Calculated properties

1. HgZn₃S₃Se (space group P3m1, #156): Stillinger-Weber (force field) Hill-averaged shear modulus G_H 30.14 GPa, polycrystalline Young's modulus (Hill) 80.56 GPa, elastic stiffness coefficient c11 120.8 GPa, elastic stiffness coefficient c12 61.18 GPa, elastic stiffness coefficient c13 59.87 GPa, elastic stiffness coefficient c33 136.1 GPa
2. MoSSe, atomically thin sheet, -1% biaxial strain in its plane: HSE06@PBE computed minimum direct band gap 2.267 eV
3. Fe₃Co₂Ni₃ (space group P-4m2, #115): DFT-PBE magnetic moment per atom 1.58 μB per atom
4. silver indium telluride (AgInTe₂) (space group R3m, #160): DFT-PBE cell volume per atom 35.4 Å^3/atom [expt.: AgInTe2 (I-42d): volume = 33.02 Å³/atom (diffraction)]
5. SnGeSSe, atomically thin sheet: DFT-PBE (remark: doubtful) conduction band minimum below the vacuum level 4.04 eV
6. NbWMo6 (space group Pmmm), +2.4% uniaxial strain along [100]: MACE-MPA-0 (machine-learned potential) cell volume per atom 16.2 Å^3/atom
7. BaMn₆Ni₂Al₃ (space group P6/mmm, #191): DFT-PBE maximum spin magnetic moment on a single atom 3.500 μB
8. HfSn₂SiO₈ (space group Cmmm, #65), +1.5% biaxial strain in the (001) plane: DFT-PBE computed minimum direct band gap 1.474 eV